Computed values

| Compound | Space group | System | experiment | Method | Remark | Result |
|---|---|---|---|---|---|---|
| SrCaPtAl | R3m, No. 160 | (11-20) surface, 8.6 Å thick film | - | HSE06 | - | calculated bandgap 0.00 eV |
| Sn3Ge8Si3 | P1, No. 1 | - | - | r²SCAN | - | unit-cell edge length a 4.103 Å; cell length b 7.106 Å; cell parameter along the c axis 12.36 Å |
| ordered CdS0.2Te0.8 | I-4m2, No. 119 | - | - | r²SCAN | - | unit-cell edge length a 4.554 Å; cell parameter along the c axis 31.87 Å |
| FrCdCl3 | Pm-3m, No. 221 | - | - | TASK | - | calculated largest energy gap near the Fermi level 3.429 eV; calculated ε(lowest unoccupied) − ε(highest occupied) 3.429 eV |
| Ba2TbSbO6 | Fm-3m, No. 225 | Gd(Tb) center, site fraction 1/4 | - | HSE06 | - | calculated ε(lowest unoccupied) − ε(highest occupied) 4.456 eV; total magnetic moment per cell 25 μB; highest spin moment of any atom 6.831 μB |
| Co3NiMn4 | Im-3m, No. 229 | - | - | PBEsol | - | E_form 0.03 eV atom⁻¹ |
| Sr2CaI6 | - | neutral V(Sr) center in a sheet, 45-atom simulation cell | - | HISS | - | calculated largest energy gap near the Fermi level 4.134 eV; calculated ε(lowest unoccupied) − ε(highest occupied) 0.801 eV; total magnetic moment per cell 2 μB; highest spin moment of any atom 0.513 μB |
| TaPt2Si3 | - | (010) film, about 9 Å thick (on the ordered crystal's own axes) | - | HSE06 | - | calculated bandgap 0.00 eV |
| ordered Cd2Sn2.5Ge0.5O8 | P-1, No. 2 | - | - | TASK | - | calculated largest energy gap near the Fermi level 2.502 eV; calculated ε(lowest unoccupied) − ε(highest occupied) 2.502 eV |
| K3MnH5 | I4/mcm, No. 140 | neutral V(K) center (10-fold site), 36-atom simulation cell | - | HSE06 | not the ground state | calculated largest energy gap near the Fermi level 1.526 eV; calculated ε(lowest unoccupied) − ε(highest occupied) 0.000 eV; total magnetic moment per cell 19 μB; highest spin moment of any atom 4.379 μB |
| tetragonal stannous oxide | - | freestanding sheet, 2 layers thick | SnO (P4/nmm): optical gap = 4.2 eV (nanostructure, 1 layer, electron energy-loss onset) | r2SCAN+D3(BJ) | - | calculated bandgap 1.24 eV |
| Pt2CuAl | P4/mmm, No. 123 | Rh(Cu) center, site fraction 1/8 | - | optB88-vdW | - | near-Fermi-level density of states (DOS, window half-width ≈ 0.4 eV) 0.349 states/eV per atom |
| double perovskite Sr2InSbO6 | - | Y(Sr) center, 25% Y-doped | undoped Sr2InSbO6 (P21/c): band gap = 4.2 eV (powder, diffuse reflectance) | HSE06 | - | calculated largest energy gap near the Fermi level 3.116 eV; calculated ε(lowest unoccupied) − ε(highest occupied) 0.000 eV |
| Sc6Se2S3 | C2/m | - | - | PBEsol | - | near-Fermi-level density of states (DOS, window half-width ≈ 0.4 eV) 0.508 states/eV per atom |
| Ca8Sb5Te | I-4, No. 82 | As(Sb) center (site 1 of 2), site fraction 1/10 | - | HSE06 | - | near-Fermi-level density of states (DOS, window half-width ≈ 0.4 eV) 0.406 states/eV per atom |
| SrHgPb | P6_3mc, No. 186 | - | - | PBEsol | doubtful | near-Fermi-level density of states (DOS, window half-width ≈ 0.2 eV) 0.237 states/eV per atom |
| Hf3Te2 | I4/mmm | Sn substituting for Hf (10-fold site), 1 in 15 | - | SevenNet-l3i5 (machine-learned potential) | doubtful: it includes the strain energy of another functional's geometry | substitution energy 0.52 eV |
| TaVO5 | P4/n, No. 85 | - | - | RS-DDH | - | median optical transition energy 7.409 eV |
| Ti3Co2Cu | P4/mmm | - | - | PBEsol | - | near-Fermi-level density of states (DOS, window half-width ≈ 0.2 eV) 1.182 states/eV per atom; highest spin moment of any atom 0.000 μB |
| VSn2O6 | C2/m | - | - | HISS | - | total magnetic moment per atom 0.11 Bohr magnetons per atom |
| alpha-magnesium sesquicarbide | - | Re(Mg) center, site fraction 1/16 | - | HSE06 | - | calculated largest energy gap near the Fermi level 0.663 eV; calculated ε(lowest unoccupied) − ε(highest occupied) 0.663 eV; total magnetic moment per cell 1 μB; highest spin moment of any atom 0.398 μB |
| MnCuFeGe3 | Imma, No. 74 | - | - | SOGGA | - | total magnetic moment per atom 0.43 Bohr magnetons per atom |
| ordered KMgAs0.5Sb0.5 | P4mm, No. 99 | - | - | r²SCAN | - | electron effective mass 0.20 m_e |
| Ag3InTiSe4 | P-43m, No. 215 | neutral V(Ag) center, 36-atom supercell, referenced to the pure elements | - | LAK | doubtful: it includes the strain energy of another functional's geometry | energy of formation 0.98 eV |
| AgSbSe | Pnma, No. 62 | (010) surface, 10.7 Å thick film | - | PET-OMAD-S+D3(BJ) (machine-learned potential) | - | specific surface energy 0.62 J/m² |
| Pd5Au4Ag2 | P-1, No. 2 | (100) surface, 14.3 Å thick film | - | PBEsol | - | near-Fermi-level density of states (DOS, window half-width ≈ 0.2 eV) 0.576 states/eV per atom |
| CsICl6 | R-3m | - | - | PET-OMat-S (machine-learned potential) | - | elastic tensor component C44 1.70 GPa; Poisson's ratio (Voigt–Reuss–Hill average) 0.337; polycrystalline P-wave velocity 1.625 km s⁻¹; transverse acoustic velocity v_T in polycrystalline form 0.805 km s⁻¹; Debye temperature Θ_D from the average sound velocity 81.05 K |
| Rb2AsOF5 | I4mm, No. 107 | - | - | SevenNet-l3i5 (machine-learned potential) | - | volume 19.0 Å³/atom |
| Mg3VRh4 | R-3m, No. 166 | Fe(Rh) center (next to 7 Mg, 6 Rh and 1 V), site fraction 1/16 | - | HSE06 | - | near-Fermi-level density of states (DOS, window half-width ≈ 0.4 eV) 0.363 states/eV per atom |
| titania-II | Pbcn, No. 60 | Pb(Ti) center, site fraction 1/8 | TiO2 (Pbcn): optical gap = 3.18 eV (nanostructure, roughly, taken as an indirect gap, at an unstated temperature, by EELS and diffuse reflectance, on a nanocrystalline powder) | r2SCAN+rVV10 | - | calculated largest energy gap near the Fermi level 2.542 eV; calculated ε(lowest unoccupied) − ε(highest occupied) 2.542 eV |
| ZrNb2N | P4/nmm, No. 129 | (100) surface, 9.8 Å thick film | - | HSE06 | - | near-Fermi-level density of states (DOS, window half-width ≈ 0.2 eV) 0.545 states/eV per atom |
| MgPdAuZn | F-43m, No. 216 | (110) surface, 11.1 Å thick film | - | r2SCAN+SOC | doubtful | near-Fermi-level density of states (DOS, window half-width ≈ 0.2 eV) 0.345 states/eV per atom |